When WTa3S8 (Imm2, orthorhombic) is calculated with PBE+D3(BJ), the heat of formation is -1.11 eV per atom.

When SiO2 (P6322, hexagonal) ((11-20) biaxial strain, ε = +1.5%) is calculated with PBE, the perpendicular strain ε⊥ along the (11-20) normal is -0.193 %.

When ZrHfGe2O8 (I-4m2, tetragonal) is calculated with PBE, the Debye temperature from elastic wave velocities is 535.1 K.

We ran GLLB-SC on MgCdTe2 (R3m) and found that its conduction-band effective mass is 0.14 mₑ.

We ran PBE on MoW2Nb (Pmmm, orthorhombic) ((001) biaxial strain, ε = -0.5%) and found that its unit cell dimension a is 3.186 Å, its cell parameter along the b axis is 4.493 Å, its lattice parameter c is 4.573 Å, its mass density is 14.12 g cm⁻³, its average distance from each atom to its closest neighbor is 2.754 Å and its smallest first-neighbour distance of niobium is 2.754 Å.

We ran PET-MAD-S 1.6 (machine-learned potential) on AlGaAs2 (Cm, monoclinic) and found that its volume per atom is 22.9 Å³/atom.

We ran PET-MAD-S 1.6 (machine-learned potential) on zinc-blende CuI ((111) biaxial strain, ε = +2%) and found that its strain energy per atom is 5.476 meV atom⁻¹ and its half-trace of the in-plane stress tensor (compression negative) is 1.583 GPa.

We ran EAM (force field) on AlCuCo (F-43m, cubic) (+1.5% (111) biaxial strain, out-of-plane dimension fixed) and found that its strain energy per atom is 4.864 meV atom⁻¹ and its half-trace of the in-plane stress tensor (compression negative) is 3.296 GPa.

When Ti6HfC7 (R-3m, rhombohedral) ((0001) biaxial strain, ε = -1.5%) is calculated with GFN1-xTB (tight binding), the volume per atom is 9.9 Å³/atom.

We ran PET-OMAD-S+D3(BJ) (machine-learned potential) on GaIn3Se4 (P3m1, trigonal) and found that its volume per atom is 26.1 Å³/atom.

We ran PBEsol on Sn3CuHf5 (P63/mcm, hexagonal) and found that its average DOS within approximately ±0.4 eV of the Fermi level is 0.704 states/eV per atom.

We ran rigid-ion Morse (force field) on Ca2TiSnO6 (P4/mmm) (remark: without LO-TO splitting) and found that its highest-frequency Γ mode without LO–TO splitting is 836 cm⁻¹.

We ran PBEsol on TaC (P63/mmc, hexagonal) (atoms initially in the NiAs-type arrangement) and found that its volume per atom is 11.5 Å³/atom. In experiments on TaC (Fm-3m), the volume is 11.04 Å³/atom (diffraction).

We ran PBE on Cs3BrI2 (C2/m) and found that its theoretical min. direct gap is 4.086 eV.

We ran SevenNet-l3i5 (machine-learned potential) on SnGaRu6 (P-6m2, hexagonal) and found that its compression modulus is 244 GPa.

When TiTaSiGe (Pmmm) (+0.75% biaxial strain in the (001) plane) is calculated with PBEsol, the maximum distance from Ta to its first-shell neighbors is 2.947 Å and the perpendicular strain ε⊥ along the (001) normal is -0.704 %.

We ran MACE-MPA-0 (machine-learned potential) on ZrHf5N6 (P-6m2, hexagonal) and found that its volume per atom is 11.8 Å³/atom.

We ran LDA on Al3Ir (C2/m, monoclinic) (at the lattice parameters of NiAl3) and found that its average DOS within approximately ±0.2 eV of the Fermi level is 0.368 states/eV per atom.

When CaF2 (P42/mnm, tetragonal) is calculated with PBE, the minimum optical phonon frequency ω_min at the Γ point (imaginary modes negative) is 58.59 cm⁻¹, the orientationally averaged electronic relative permittivity εr,∞ is 2.075, the isotropically averaged refractive index n(λ → ∞) is 1.441 and the ne − no is 0.035. In the lab, CaF2 (Fm-3m) shows an electronic permittivity of 2.036 (extrapolated from visible refractive index, refractive index dispersion) and a size of the birefringence of 0.0025 (evaporated film, from columnar microstructure, optic axis normal to film). In the lab, CaF2 (fluorite, Fm-3m) shows a refractive index of 1.4339 (at 589 nm).

We ran r2SCAN on TiYO3 (Pm-3m, cubic) and found that its volume per atom is 11.5 Å³/atom. In experiments on TiYO3 (Pnma), the volume is 11.55 Å³/atom (293 K, diffraction).

We ran MACE-MPA-0 (machine-learned potential) on AuTi3C (Pm-3m, cubic) and found that its volume per atom is 14.3 Å³/atom.

When Nb2O5 (Pmmn, orthorhombic) (+1% [001] uniaxial strain) is calculated with HSE06@PBE, the theoretical bandgap is 4.23 eV. Measurements on unstrained Nb2O5 (phase not stated) find a band gap of 3.4 eV (approximate).

When cubic spinel In2CdO4 ((001) biaxial strain, ε = +2.4%) is calculated with PBE, the volume per atom is 14.7 Å³/atom. In the lab, unstrained In2CdO4 (Fd-3m) shows a volume of 13.75 Å³/atom (diffraction).

When cubic TiSrO3 ((001) biaxial strain, ε = -4.5%) is calculated with LAK, the theoretical min. direct gap is 2.840 eV. In the lab, unstrained TiSrO3 (cubic perovskite, Pm-3m) shows a smallest direct gap of 3.75 eV.

We ran RPBE on MgZnO2 (Pmc21) and found that its heat of formation is -1.98 eV per atom.

We ran PBE on Pt3W (I4/mmm, tetragonal) ((001) biaxial strain, ε = -0.75%) (remark: without LO-TO splitting) and found that its highest-frequency Γ mode without LO–TO splitting is 183 cm⁻¹.

When WTaTiSi6 (P2, monoclinic) (-3% [001] uniaxial strain) is calculated with r2SCAN, the volume per atom is 13.6 Å³/atom.

When Al7As3Sb4 (Cm, monoclinic) is calculated with r2SCAN, the average nearest-neighbor distance at the 4-coordinate Al site is 2.584 Å.

We ran PBE on In4PN3 (P-43m, cubic) and found that its volume per atom is 18.4 Å³/atom.

We ran PBE on BaF2 (Fm-3m, cubic) (at the lattice parameters of SrF2) and found that its orientationally averaged electronic relative permittivity εr,∞ is 2.576, its isotropically averaged refractive index n(λ → ∞) is 1.605 and its ne − no is 0.000. In the lab, unstrained BaF2 (CaF2 structure, Fm-3m) shows a refractive index of 1.474 (at 589 nm). In the lab, unstrained BaF2 (fluorite, Fm-3m) shows an electronic permittivity of 2.15 (298 K).

We ran PBEsol on TiSi2C3 (P3m1) and found that its unit cell dimension a is 3.151 Å, its lattice parameter c is 15.65 Å, its mass density is 3.455 g cm⁻³, its average distance from each atom to its closest neighbor is 1.913 Å, its smallest first-neighbour distance of titanium is 1.970 Å and its maximum distance from Ti to its first-shell neighbors is 2.073 Å.

We ran Stillinger-Weber (force field) on Cd2SSe (P3m1) (P3m1 order with 17% unlike pairs) and found that its volume per atom is 26.2 Å³/atom.